Calculated properties

1. trigonal AgLi in P3m1, uniaxial strain ∥ [11-20]: +1%: PET-OMat-S (machine-learned potential) energy difference ΔE with respect to the unstrained lattice 0.043 meV per atom, σ (uniaxial, tension positive) 0.284 GPa
2. wurtzite AlSb, (10-10)-plane biaxial strain: -2.25%, cell clamped out of plane: LDA (remark: without LO-TO splitting) highest optical phonon frequency at Γ 346 cm-1 [experimental value: unstrained AlSb (F-43m): highest zone-centre phonon = 319 cm⁻¹ (infrared reststrahlen reflectivity)]
3. w-BN, uniaxial strain ∥ [11-20]: -2.4%: GFN1-xTB (tight binding) mean atomic volume 6 Å^3/atom [experimental value: unstrained BN (F-43m): volume = 5.91 Å³/atom (diffraction)]
4. CoPd in Pm-3m: PBE net magnetization 1.1 μB/atom [experimental value: CoPd (phase not stated): saturation moment per atom = 1.16 μB]
5. orthorhombic PbAu4SiP2As2 in Amm2: PBEsol mean atomic volume 20 Å^3/atom
6. cubic Al2Mo in Fm-3m: PBE lowest Γ-point phonon frequency excluding acoustic modes (imaginary reported as negative) 258.3 cm-1
7. orthorhombic In3Sc5N8 in Pmm2, uniaxial strain ∥ [010]: +1.6%: PW91 (remark: doubtful) directionally averaged hole effective mass (harmonic mean) 0.424 m₀
8. trigonal HgCdS2 in P3m1: r²SCAN+rVV10 computed VBM–CBM gap 0.6 eV
9. monoclinic Al3InN4 in C2/m: LDA computed lowest direct bandgap 1.919 eV
10. monoclinic ZnHgS2 in Cm: PBE0@PBE computed VBM–CBM gap 2.1 eV
11. cubic NbTiLaNaO6 in F-43m: PBEsol mean atomic volume 12 Å^3/atom
12. orthorhombic Cu3AgO2 in Cmce, under biaxial strain of -2% in the (001) plane: r²SCAN mean atomic volume 14 Å^3/atom
13. ε-Ti2N, uniaxial strain ∥ [100]: +3%: GFN1-xTB (tight binding) mean atomic volume 12 Å^3/atom [experimental value: unstrained Ti2N (P42/mnm): volume = 12.37 Å³/atom (diffraction)]
14. orthorhombic GaSc2N3 in Immm: rVV10 (remark: doubtful: it includes the strain energy of another functional's geometry) heat of formation -1.3 eV/atom
15. tetragonal InSc2YN4 in I-4m2, uniaxial strain ∥ [001]: -1%: PBEsol mean transverse strain ε_trans 0.259 %
16. tetragonal Al2GaInN4 in P-42m: PBE computed lowest direct bandgap 1.762 eV